Calculated properties

formula  space group  method  volume [Å³/atom]  experimental value
Ti3Ga  Pm-3n  mBEEF  16  Ti3Ga (P63/mmc): volume = 16.54 Å³/atom (diffraction)